We ran HSE06 on K2O (potassium oxide) (I41/amd) and found that its calculated smallest direct gap is 1.46 eV, its mass density is 1.78 g/cm^3 and its energy above the lowest-energy combination of other phases is 58 meV atom⁻¹. In the lab, K2O (phase not stated) shows a density of 2.32 g/cm³ (293 K, cubic).
When the Ca-Ni-Sn compound Ca7Ni4Sn13 (P4/m) is calculated with r2SCAN, the formation energy is -0.5 eV atom⁻¹.
We ran HSE06 on Cu2Na3O6Sb (C2/m) and found that its calculated bandgap energy is 3.9 eV.
We ran r2SCAN on Ni3CuAlSi3 (nickel copper aluminum silicide) (Pmm2) and found that its formation energy is -0.3 eV atom⁻¹.
We ran r2SCAN on NaCd4As3 (sodium cadmium arsenide) (P-3m1) and found that its V/N is 25 Å^3/atom. In experiments on NaCd4As3 (R-3m), the volume is 24.12 Å³/atom (200 K, diffraction).
We ran PBE on WOsB (tungsten osmium boride) (Pnma) and found that its mass density is 17.69 g/cm^3, its E_coh per atom is 7.90 eV atom⁻¹ and its density of states at the Fermi energy is 0.44 per eV per atom.
We ran r2SCAN on the Li-Gd-Pb-Bi compound LiGdPb3Bi3 (R-3m) and found that its maximum local magnetic moment is 7.19 μ_B, its saturation magnetization is 0.00 T, its Fermi-level spin polarization magnitude is 0.0 % and its energetic preference for ferromagnetism over the lowest-lying alternative ordering is -16 meV per magnetic atom.
We ran r2SCAN on BaSrCaAs2 (barium strontium calcium arsenide) (P21/m) and found that its formation energy is -1.4 eV atom⁻¹.
We ran r2SCAN on Sr2NiFeO6 (Fm-3m) and found that its magnetic moment is 0.4 Bohr magnetons per atom. In the lab, SrFe0.5Ni0.5O3 (alloy, Pm-3m) shows a saturation moment per atom of 0.36 μB (5 K, SQUID magnetometry).
We ran r2SCAN on the Y-Mn-Fe compound YMn4Fe8 (Fmm2) and found that its maximum local magnetic moment is 3.61 μ_B, its saturation magnetization is 1.25 T, its Fermi-level spin polarization magnitude is 31 % and its energetic preference for ferromagnetism over the lowest-lying alternative ordering is -84 meV per magnetic atom.
When Pa2CdAs4 (protactinium cadmium arsenide) (I-42d) is calculated with HSE06, the calculated smallest direct gap is 0.84 eV.
When V2O5 (vanadium oxide) (C2/m) is calculated with r2SCAN+U, the formation energy is -2.2 eV atom⁻¹. Measurements on V2O5 (Pmmn) find a formation enthalpy of -373 kcal/mol (298 K).